NbIrCo [Cmcm] | HSE06 | computed band gap: 0.00 eV
zircon-type DyVO₄(110) surface, film 5.0 angstroms in thickness | r2SCAN | computed band gap: 1.47 eV; vs experiment: DyVO4 (I41/amd): optical gap 3.72 eV (roughly, at an unstated temperature, by diffuse reflectance, on a polycrystal)
magnesium cadmium selenide (MgCd₂Se₃) [Imm2, orthorhombic], (010) slab, film 6.4 angstroms in thickness | HSE06 | computed band gap: 2.78 eV
WRh₃ intermetallic [Pmmn, orthorhombic], (001) slab, film 14.2 angstroms in thickness | HSE06 | computed band gap: 0.00 eV
ordered SrS₀.₂Se₀.₈(100) surface [I4/mmm, tetragonal], film 6.5 angstroms in thickness | r2SCAN | computed band gap: 1.51 eV
lanthanum palladium nitride (La₂PdN₂) [I4/mmm, tetragonal] | HSE12s | computed band gap: 0.67 eV
RuCo₂PtAl₄ intermetallic [R-3m, rhombohedral], (11-20) slab, film 10.3 angstroms in thickness | HSE06 | computed band gap: 0.00 eV
As1 C2 Hf4 Se1(11-20) surface [P-6m2, hexagonal], film 5.1 angstroms in thickness | PBEsol | computed band gap: 0.00 eV
B1 O2 Se1 Y1(100) surface [Cmc2₁, orthorhombic], film 5.6 angstroms in thickness | PBEsol | computed band gap: 3.01 eV; vs experiment: bulk B1 O2 Se1 Y1 (Cmc21): band gap 3.45 eV (optical)
KZrF5 [Immm], (001) surface, 9.1 Å film | GW (G₀W₀@r2SCAN) | computed band gap: 11.32 eV
CdHg4Se2Te3 [R3m], (11-20) surface, 9.0 Å film | HSE12s (remark: doubtful: the cells may differ in a second way, such as a distortion that only some of them made, so their differences needn't come from the stated change) | computed band gap: 1.45 eV
lanthanum ruthenium boride (LaRu₂B₂) [Fddd, orthorhombic], (010) slab, film 6.8 angstroms in thickness | HSE06 | computed band gap: 0.00 eV